Calculated properties

Within r2SCAN meta-GGA, Y₄N₃S (P6₃/mmc) is found to have a wavelength (dip in reflectance) of 590 nm and a reflectance (dip in reflectance) of 5 %. Within r2SCAN+rVV10, La₃AgO (Cmcm) (remark: metallic, and in good metals electrons carry most of the heat) is found to have a bulk over shear modulus of 3.07, a longitudinal sound speed of 3.47 km/s, a transverse sound speed of 1.65 km/s, a mean sound speed of 1.86 km/s, a Debye temperature of 189 K and a minimum lattice thermal conductivity of 0.44 W/(m K). Within r2SCAN meta-GGA, orthorhombic CoTe₂ (Pnnm) is found to have an absorption of a small sphere in water (400 to 700 nm) of 12 μm²/μm³ and an absorption of a small sphere in water (700 to 1350 nm) of 7.0 μm²/μm³. Within r2SCAN+rVV10, NaScIn₂Br₆ (R3) is found to have a mean electron mass of 4.40 m_e. Within HSE06 hybrid DFT, CsCu₂Cl₃ (Cmcm) is found to have a calculated band gap of 3.70 eV. As measured, CsCu2Cl3 (Cmcm) has an optical gap of 4.33 eV (film, 90 K, optical absorption). Within r2SCAN meta-GGA, LaRh₂Zn₃ (P6/mmm) is found to have a states at the Fermi level of 0.49 per eV per atom. Within r2SCAN meta-GGA, Ni2Si3 (P63/mmc) is found to have an interband ε2 (3 eV) of 20 and an interband ε2 (5 eV) of 13. IrCuZn₂ (P4/mmm) was studied in r2SCAN meta-GGA, where its nearest neighbours (Cu–Zn) equals 2.61 Å and its nearest neighbours (Ir–Zn) equals 2.61 Å. Within r2SCAN+U, MgV5O10 (P1) is found to have an elastic constant (C44) of 95.4 GPa, an elastic constant (C55) of 76.1 GPa, an elastic constant (C66) of 43.9 GPa, an elastic constant (C14) of 8.5 GPa, an elastic constant (C15) of 2.6 GPa and an elastic constant (C16) of -11.4 GPa. ZnScInF₆ (P312) was studied in r2SCAN meta-GGA, where its bulk modulus equals 36 GPa. Within r2SCAN meta-GGA, Y₃PdAl₅ (P-62m) is found to have an absorption of a small sphere in water (400 to 700 nm) of 14 μm²/μm³ and an absorption of a small sphere in water (700 to 1350 nm) of 4.9 μm²/μm³. Within r2SCAN meta-GGA, PrCo4B4 (P42/n) is found to have a mean Bader charge (Pr) of 1.64 e, a mean Bader charge (Co) of 0.00 e and a mean Bader charge (B) of -0.41 e.